First-principles data

Hf2Pt2S7Se in P1, triclinic by r2SCAN+D3(BJ) → calculated widest DOS gap near the Fermi level EF 0.693 eV, calculated electronic gap between occupied and empty levels 0.693 eV
phenacite-type Ge3N4, carbon substituting for nitrogen (site 1 of 2), 1 in every 16 substituted by LDA (remark: doubtful) → calculated widest DOS gap near the Fermi level EF 0.645 eV
HfZr3O8 in I-42m, tetragonal, neutral oxygen-site vacancy (next to 2 Zr), 24-atom simulation cell by r²SCAN → calculated widest DOS gap near the Fermi level EF 2.756 eV, calculated electronic gap between occupied and empty levels 1.236 eV
Zn6S5Te in P3m1, trigonal by HSE06@PBE → calculated widest DOS gap near the Fermi level EF 0.937 eV, calculated electronic gap between occupied and empty levels 0.937 eV
zinc-blende GaAs in F-43m, Se substituting for As, 1 in 16 by PBEsol → calculated widest DOS gap near the Fermi level EF 0.259 eV, calculated electronic gap between occupied and empty levels 0.000 eV; vs experiment: undoped GaAs (zincblende, F-43m): band gap 1.4 eV
Sr2ZrSnO6 in I4/m, tetragonal, neutral antisite zirconium on the strontium sublattice, 30-atom simulation cell by HSE06 (remark: doubtful: the moment doesn't fit the electron count, so bands are partly filled on this k-mesh) → calculated widest DOS gap near the Fermi level EF 3.624 eV, calculated electronic gap between occupied and empty levels 0.000 eV, M_tot per cell 1.247 μB, maximum spin magnetic moment on a single atom 0.707 μB
AlInN2 in R-3m, rhombohedral, neutral antisite indium on the aluminum sublattice, 28-atom simulation cell by HSE06@PBE → calculated widest DOS gap near the Fermi level EF 2.993 eV, calculated electronic gap between occupied and empty levels 2.993 eV; vs experiment: Al0.5In0.5N (alloy, wurtzite, P63mc): optical gap 2.56 eV (film, sputtered on sapphire, degenerate n-type 10^20-10^21 cm-3, Burstein-Moss shifted)
zinc-blende GaP, neutral antisite phosphorus on the gallium sublattice, 32-atom simulation cell by HSE06@PBE → calculated widest DOS gap near the Fermi level EF 0.958 eV, calculated electronic gap between occupied and empty levels 0.524 eV; vs experiment: undoped GaP (cubic, F-43m): band gap 2.26 eV (300 K)
Cu2SnS3 in Cc, monoclinic by PBEsol+D3(BJ) → calculated widest DOS gap near the Fermi level EF 0.355 eV, calculated electronic gap between occupied and empty levels 0.062 eV
NaLi2H3 in P-3m1, trigonal, calcium substituting for sodium, 1 in every 9 substituted by HSE06 → calculated widest DOS gap near the Fermi level EF 4.349 eV, calculated electronic gap between occupied and empty levels 0.000 eV, M_tot per cell 1 μB, maximum spin magnetic moment on a single atom 0.188 μB
InGaS3 in R3c, neutral Ga vacancy, 40-atom cell by r2SCAN+rVV10 → calculated widest DOS gap near the Fermi level EF 1.100 eV, calculated electronic gap between occupied and empty levels 0.000 eV; vs experiment: undoped InGaS3 (P61): band gap 2.73 eV (imaging spectroscopic ellipsometry)
tetragonal SiS2, neutral antisite sulfur on the silicon sublattice, 24-atom simulation cell by HSE06@PBE → calculated widest DOS gap near the Fermi level EF 1.391 eV, calculated electronic gap between occupied and empty levels 1.391 eV
CdBe4S3Se2 in R3m, rhombohedral, neutral oxygen in an interstitial position, 40-atom simulation cell by B3LYP → calculated widest DOS gap near the Fermi level EF 3.257 eV, calculated electronic gap between occupied and empty levels 3.257 eV
Y3ScO6 in R3, rhombohedral, hafnium substituting for yttrium (site 2 of 3), 1 in every 9 substituted by RPBE → calculated widest DOS gap near the Fermi level EF 4.606 eV, calculated electronic gap between occupied and empty levels 0.000 eV
SnBiSbTe4, nanosheet by PBE+D3 → calculated widest DOS gap near the Fermi level EF 0.694 eV, calculated electronic gap between occupied and empty levels 0.694 eV
Mo2SSe2Te in P3m1, trigonal by optB86b-vdW → calculated widest DOS gap near the Fermi level EF 0.351 eV, calculated electronic gap between occupied and empty levels 0.351 eV